Calculated properties

## KAgBeF4 (space group I-4)
HSE06 results
calculated band gap: 4.81 eV

## Re2SeS3 (space group P-1)
HSE06 with spin-orbit coupling results
calculated band gap: 1.62 eV

## Rh2O3 (space group Pbca)
DD-r2SCANH with spin-orbit coupling results
calculated band gap: 1.58 eV
experiment: band gap = 1.2 eV (III)

## metavanadic acid (space group Cc)
HSE06 results
calculated band gap: 3.78 eV

## CuSiPS (space group R3m)
HSE06 results
calculated band gap: 0.94 eV

## NaTaKr2Cl6 (space group Fm-3m)
r2SCAN+rVV10 results
calculated band gap: 3.13 eV

## Li3CoF5 (space group P2_1)
r2SCAN+U results
calculated band gap: 3.92 eV

## Rb2OTe (space group P321)
r2SCAN results
calculated band gap: 2.72 eV

## BaLaBiSeS3 (space group Pnma)
r2SCAN results
calculated band gap: 2.08 eV

## Si2O3I2 (space group P321)
HSE06 results
calculated band gap: 5.13 eV

## Pd2TeI2 (space group Cccm)
HSE06 results
calculated band gap: 0.62 eV

## Al3PS3 (space group Cm)
HSE06 results
calculated band gap: 2.21 eV

## NO3Br (space group P21/m)
HSE06 results
calculated band gap: 4.11 eV

## niobium dioxide fluoride (space group Cc)
HSE06 results
calculated band gap: 3.53 eV
experiment: NbO2F (alloy, Pm-3m): band gap = 3.29 eV (UV-vis diffuse reflectance)

## LuNb2AlC2 (space group P63/mmc)
r2SCAN results
calculated band gap: 0.00 eV

## BaSrTh2N4 (space group P6_3/mmc)
HSE06 results
calculated band gap: 1.58 eV

## AcOBr (space group P4/nmm)
PBEsol results
calculated band gap: 3.95 eV

## Na2O (space group Fm-3m)
r2SCAN+rVV10 results
calculated band gap: 2.61 eV

## K3SbSe3S (space group Cc)
HSE06 results
calculated band gap: 2.53 eV

## InGaTe2 (space group P6_3mc)
HSE06+D3 results
calculated band gap: 0.60 eV

## baria (space group P6_3/mmc)
r2SCAN+rVV10 results
calculated band gap: 2.39 eV
experiment: BaO (Fm-3m): band gap = 3.9 eV

## calcium zirconium hexafluoride (space group P4_2/m)
an optimally tuned hybrid with spin-orbit coupling results
calculated band gap: 11.68 eV

## NaScCl4 (space group P2/c)
HSE06+D3 results
calculated band gap: 5.28 eV

## CsPd5CdS2 (space group P4/mmm)
PBEsol results
calculated band gap: 0.00 eV